Computed values

Formula, Symmetry, Case, Functional, Remark, Result, experimental value
hcp Ru, -, "(10-10) facet, 14.0 Å thick", r2SCAN meta-GGA, doubtful: it includes the strain energy of another functional's geometry, surface energy per unit area 3.22 J/m2, -
ordered FeTe0.25S1.75, R3, -, GGA-PBE, -, formation energy from the elements -0.40 eV atom⁻¹, -
cotunnite-type ThS2, -, -, PET-MAD-S 1.6 (machine-learned potential), -, V/N 22.3 A^3/atom, volume 22.25 Å³/atom (diffraction)
TaHfSe3Te, Pm, -, r2SCAN meta-GGA, doubtful: it includes the strain energy of another functional's geometry, formation energy from the elements -1.05 eV atom⁻¹, -
Sn3GeC4, Pm, -, rev-vdW-DF2, -, DOS within ~0.4 eV of E_F 0.123 states/eV per atom, -
FeMgF4, -, "(100)-oriented slab, thickness ≈ 10 Å, indexed as {110} in the underlying tetragonal cell", revPBE, -, vacuum work function 4.99 eV, -
AlTi, P-6m2, "neutral N at an interstitial site, 36-atom supercell, Ti-rich conditions", PET-OMat-S (machine-learned potential), -, defect formation enthalpy ΔH_f -1.63 eV, -
Pd2LaSb2, P4/nmm, "neutral Sb vacancy defect (4-fold site), 30-atom host supercell, chemical potentials taken from the elemental phases", SevenNet-l3i5 (machine-learned potential), -, defect formation enthalpy ΔH_f 1.15 eV, -
Fe2SeTe, P-6m2, "(11-20) surface, 4.0 Å film", GGA-PBE, -, mean nearest-neighbor separation 2.493 Å; slab thickness between the outermost nuclei 3.075 Å; separation of the closest pair of atoms 2.416 Å, -
zinc-blende AlSb, -, -, DFT-LDA, -, calculated minimum direct band gap 1.083 eV, smallest direct gap 2.22 eV (300 K)
ordered PbS0.5Se0.25Te0.25, R3m, "(11-20) facet, 8.8 Å thick", r2SCAN meta-GGA, -, ionisation energy 4.92 eV, -
Na3LiH4, Pm-3m, -, PBEsol+D3(BJ), -, ε_∞ (isotropic average) 3.441, -
VTiO4, Cmmm, "(010) facet, 6.6 Å thick", vdW-DF2, -, maximum atom-resolved spin moment 0.984 μ_B, -
ordered Si0.125Ge0.875, P3m1, "substitutional B impurity at the Ge site (site 5 of 7), 1/28 substitution", GGA-PBE, doubtful: it includes the strain energy of another functional's geometry, ΔE_sub 0.96 eV, -
MoPb2, P6422, "(0001) surface, 5.0 Å film", HSE06 hybrid DFT, -, calculated electronic band gap 0.00 eV, -
Sn4Cu, Ccce, "(110) facet, 11.3 Å thick", GGA-PBEsol, -, vacuum work function 4.10 eV, -
AgAuMg6, P4/mmm, "neutral antisite Mg on the Au sublattice, 32-atom host supercell, chemical potentials taken from the elemental phases", GGA-PBEsol, -, defect formation enthalpy ΔH_f 1.74 eV, -
ordered Ta0.5Nb0.5As0.5P0.5, Imm2, "(010) facet, 3.4 Å thick", MACE-MPA-0 (machine-learned potential), -, surface energy per unit area 1.76 J/m2, -
ordered Ba0.5Sr0.25Ca0.25TiO3, I4/mmm, -, GGA-PBEsol, doubtful: the cell and its end members may not have kept one structure, "E_mix (ref. BaSrTi2O6 and BaCaTi2O6, both P4/mmm) 0.340 meV atom⁻¹", -
zinc-blende GaN, F-43m, "(110) facet, 7.9 Å thick", GGA-PBEsol, -, surface energy per unit area 1.96 J/m2, -
BiNbLi2O6, R-3, "(11-20) facet, 10.4 Å thick", GGA-PBEsol, -, ionisation energy 7.19 eV, -
PdNi2, Immm, "(010) surface, 7.0 Å film", PET-OMat-S (machine-learned potential), -, surface energy per unit area 2.05 J/m2, -
La2GeI2, C2/m, -, r²SCAN+rVV10, -, V/N 37.5 A^3/atom, La2GeI2 (P-3m1): volume 37.29 Å³/atom (diffraction)
diamond-cubic Ge, Fd-3m, "(111) surface, 13.1 Å film, hydrogen-capped", GGA-PBEsol, -, slab thickness between the outermost non-H nuclei 10.56 Å; d_min (non-H atoms only) 2.449 Å, -
HfZrO4, -, "(010) film, about 7 Å thick ({100} on the underlying tetragonal axes), with S for the outermost O", GGA-PBEsol, -, mean nearest-neighbor separation 2.178 Å; thickness between the outermost atoms 7.251 Å; distance from a substituted site to the nearest host atom in the film 2.494 Å, -
Ga2Ge2O7, C2/c, "(001) surface, 13.9 Å film", SCAN, -, calculated minimum direct band gap 3.143 eV, -
AuPd, R-3m, -, SevenNet-0 (machine-learned potential), -, V/N 16.8 A^3/atom, -
Al3InSb3N, R3m, -, MACE-MPA-0 (machine-learned potential), -, transverse sound velocity v_t of the polycrystalline aggregate 1.873 km/s; Debye temperature Θ_D from the average sound velocity 216.0 K, -
Li8SiGeO8, Amm2, -, rigid-ion Morse (force field), -, bulk modulus B 115 GPa, -
AgCsCl2, Cmcm, "(001) facet, 5.8 Å thick", GGA-PBE, -, ionisation energy 5.46 eV, -
TiWO4, Pmma, "(100) facet, 5.9 Å thick", GGA-PBEsol, -, mean nearest-neighbor separation 1.860 Å; slab thickness between the outermost nuclei 5.170 Å; separation of the closest pair of atoms 1.753 Å, -
BiAgS, Pnma, "substitutional Cl impurity at the S site, 1/8 substitution", GGA-PBE, -, calculated HOMO-LUMO energy gap ΔE_HL 0.000 eV, -